Ti3CN2 in P-3m1, (10-10) surface, 7.8 Å film
functional: DFT-PBEsol
γ_surf: 3.35 J/m²

Ta2Si3C5 in Cm, monoclinic, As-for-C substitution (AsC) (site 2 of 5), 1 out of 15
functional: DFT-PBE
density of states N(E) averaged over approximately EF ± 0.4 eV: 0.232 states/eV per atom

W2MoS5Se in Cm
functional: MACE-MPA-0+D3(BJ) (machine-learned potential)
mean atomic volume: 18.1 A^3/atom

Al3As2Sb in Imm2
functional: DFT-PBE
mean atomic volume: 25.6 A^3/atom

HfZrTiN3 in Imm2, orthorhombic
functional: PET-MAD-S 1.6 (machine-learned potential)
remark: without LO-TO splitting
highest phonon wavenumber at q = 0 (without LO–TO splitting): 549 cm^-1

Li3LaCSe in P3m1, trigonal
functional: HSE06@PBE
calculated electronic band gap: 2.63 eV

Nb2TaCN2 in I4mm, tetragonal
functional: MACE-MPA-0 (machine-learned potential)
formation energy: -0.85 eV atom⁻¹

IrPdSi2 in Pmn21, orthorhombic, (100)-oriented surface, film thickness 7.0 Å
functional: DFT (r2SCAN)
remark: doubtful: it includes the strain energy of another functional's geometry
γ_surf: 1.99 J/m²

In3As2Sb in P3m1
functional: DFT-PBEsol
a: 4.399 Å
lattice constant c: 21.71 Å

Sc3BiS2Se2Te2, ultrathin sheet
functional: hybrid DFT (HSE06)
remark: doubtful
electron affinity: 4.88 eV

BiSbTe3 in R3m, rhombohedral, ultrathin sheet, 1 layer thick
functional: HSE06@PBE
remark: doubtful
electron affinity: 4.05 eV

Zr2Ti2CrN5 in Immm, (010) surface, 4.4 Å film
functional: DFT-PBEsol
average nearest-neighbor distance: 2.090 Å
film thickness measured between the outermost atomic centers: 3.020 Å
minimum atomic pair distance r_min: 2.032 Å

ScInAl2O6 in R3, neutral In vacancy, 40-atom cell, from the pure elements
functional: DFT (r2SCAN)
E_form: 8.60 eV

GeSi2N4 in Pm, neutral N vacancy (site 5 of 8), 28-atom cell
functional: PBE0
remark: doubtful: the run may have ended in a false, metastable or unconverged electronic or spin state
calculated largest eigenvalue gap in the neighborhood of the Fermi level: 2.159 eV
calculated ε(lowest unoccupied) − ε(highest occupied): 0.000 eV
net spin magnetization integrated over the cell: 0.250 μB
maximum local spin moment: 0.052 μB

AlB2-type VB2 in P6/mmm, hexagonal, (11-20)-oriented surface, film thickness 4.5 Å
functional: DFT-PBE
density of states N(E) averaged over approximately EF ± 0.2 eV: 0.504 states/eV per atom

C16 Zr2Ni in I4/mcm, (101) surface, 8.2 Å film
functional: DFT (r2SCAN)
density of states N(E) averaged over approximately EF ± 0.2 eV: 1.159 states/eV per atom

ZrPt3Si4 in Pm, monoclinic, Ge-for-Si substitution (GeSi) (site 3 of 4), 1 out of 16
functional: DFT (r2SCAN)
a: 5.711 Å
b-axis length: 3.664 Å
lattice constant c: 6.250 Å
mean dopant–neighbour distance over the 8 closest atoms: 2.761 Å
change in average atomic volume: 0.716 %

Ti2CN in P-3m1, trigonal, (11-20)-oriented surface, film thickness 9.0 Å
functional: optB88-vdW
density of states N(E) averaged over approximately EF ± 0.2 eV: 0.610 states/eV per atom

Sr2FeO3Cl in P4/nmm
functional: DFT-PBEsol
a: 3.879 Å
lattice constant c: 14.29 Å
measured: a = 3.92, c = 14.297 Å

PdSeS in P212121, orthorhombic, (100)-oriented surface, film thickness 8.4 Å
functional: hybrid DFT (HSE06)
remark: doubtful: the step to a band edge, which was taken from another method's bands, may not hold here
calculated Eg (direct): 0.184 eV
measured: bulk PdSeS (alloy, Pbca): band gap 0.65 eV

KYS2 in R-3m, rhombohedral, As-for-S substitution (AsS), with 7.14% arsenic
functional: DFT (r2SCAN)
net spin magnetization integrated over the cell: 0.999 μB
maximum local spin moment: 0.334 μB

LiPd2Tl in I4/mmm, Pb substituting for Tl, 1 in 8
functional: DFT-PBE
a: 4.184 Å
lattice constant c: 7.615 Å
mean dopant–neighbour distance over the 12 closest atoms: 2.879 Å
change in average atomic volume: 0.207 %

BaCa3Zr4O12 in P-42m
functional: SevenNet-l3i5+D3(BJ) (machine-learned potential)
remark: doubtful: the cell and its end members may not have kept one structure
formation energy referenced to the I4/mcm phases of BaZrO3 and CaZrO3: 11.96 meV per atom

K3RbNi2O4 in Amm2
functional: DFT (r2SCAN)
total magnetic moment per atom: 0.40 Bohr magnetons per atom